SnGe [F-43m] (-2.25% biaxial strain in the (110) plane) was studied in LDA, where its density of states N(E) averaged over approximately EF ± 0.2 eV equals 0.045 states/eV per atom, its E_strain equals 10.45 meV/atom and its mean biaxial stress (tension positive) equals -2.703 GPa. Within HSE06, Zr6Ta3Ir2Rh [Cmmm] (+2.25% biaxial strain in the (100) plane) is found to have an atomic volume of 19.4 A^3/atom. Within HSE06+D3, PbCdBr2I2 [C2/m] (remark: without LO-TO splitting) is found to have a top zone-centre optical mode of 134 cm-1. cesium potassium silver telluride (CsKAg2Te2) [P-3m1] was studied in LDA, where its hole effective mass (harmonic mean over directions) equals 0.100 m_e. ScIr2Ga [Fm-3m] (+2% biaxial strain in the (110) plane, other dimensions held) was studied in HSE06, where its lowest optical phonon frequency at Γ (imaginary shown as negative) equals 146.9 cm-1. RbCa4P2As [P4/mmm] was studied in PET-OMat-S (machine-learned potential), where its formation energy equals -0.88 eV atom⁻¹. magnesium mercury telluride (MgHgTe2) [Pmn2_1] (under 3 GPa pressure) was studied in PBEsol (remark: without LO-TO splitting), where its top zone-centre optical mode equals 284 cm-1. Within HSE06, Au2SbAsS4 [P1] (remark: doubtful: it includes the strain energy of another functional's geometry) is found to have a formation energy referenced to the P-1 phases of AuSbS2 and AuAsS2 of 4.262 meV/atom. Within rev-vdW-DF2, Sc3Ru2Pt intermetallic [Cmmm] (cell parameters taken from Sc3Ru2Ni) is found to have a density of states N(E) averaged over approximately EF ± 0.2 eV of 0.415 states/eV per atom. Sc6S2Se2Te5 [C2/m] was studied in r2SCAN (remark: doubtful: it includes the strain energy of another functional's geometry), where its formation energy equals -1.66 eV atom⁻¹. Ta4Au intermetallic [I4/m] (+2% biaxial strain parallel to (110)) was studied in LDA (VWN), where its density of states N(E) averaged over approximately EF ± 0.2 eV equals 0.896 states/eV per atom. As measured, CdS (F-43m) has a highest zone-centre phonon of 246 cm⁻¹ (film, 4.1 nm, 100 K, in situ resonant Raman). CdS [I4/m] was studied in PET-OMat-S (machine-learned potential) (remark: without LO-TO splitting), where its top zone-centre optical mode equals 321 cm-1. beryllium zinc cadmium selenide (BeZnCd2Se4) [P-42m] was studied in r2SCAN+D4, where its static relative permittivity equals 9.5. K2SrGeCl6 [R3] was studied in PBEsol, where its elastic stiffness c33 equals 26.04 GPa, its elastic stiffness c44 equals 11.22 GPa, its ν (Hill average) equals 0.347, its longitudinal acoustic velocity (polycrystalline average) equals 3.797 km/s, its polycrystalline shear wave velocity equals 1.837 km/s and its Debye temperature from elastic constants equals 198.2 K. In the lab, unstrained Ti2N (I41/amd) shows a volume of 12.58 Å³/atom (diffraction). δ′-Ti2N [I4_1/amd] (-3% biaxial strain parallel to (100)) was studied in GFN1-xTB (tight binding), where its atomic volume equals 12.0 A^3/atom. Sb2O2S [P2_1/m] was studied in r2SCAN+D3(BJ), where its electron band mass equals 0.84 m_e. Within r2SCAN, RhCu5 intermetallic [P2/m] is found to have a density of states N(E) averaged over approximately EF ± 0.4 eV of 0.527 states/eV per atom. Within r2SCAN, SrCaRh4Sn4 intermetallic [Cmmm] (uniaxial ε_[001] = +3%, ε⊥ = 0) is found to have a nearest-neighbor distance averaged over all atoms of 2.780 Å, a shortest Sn–neighbor distance in the first coordination shell of 2.607 Å and a distance from tin to the furthest atom in its first coordination sphere of 2.988 Å. Within PBEsol+SOC, Pb4GeSn3 [P-43m] is found to have a density of states N(E) averaged over approximately EF ± 0.2 eV of 0.144 states/eV per atom. Within AM05, HfPtPdAg intermetallic [I-4m2] is found to have a density of states N(E) averaged over approximately EF ± 0.2 eV of 0.339 states/eV per atom and an average Fermi velocity of 5.889 10⁵ m/s. Sn3C2Ge [Imm2] was studied in PBEsol, where its formation energy equals 0.66 eV atom⁻¹. HgZnTe2 [R3m] was studied in AM05, where its atomic volume equals 31.6 A^3/atom. Zr2InC MAX phase was studied in r2SCAN, where its atomic volume equals 18.4 A^3/atom. Al2BP3 [I-4m2] (shear strain of +4.5% between the [110] and [001] directions) was studied in PBEsol, where its calculated minimum direct energy gap equals 0.841 eV.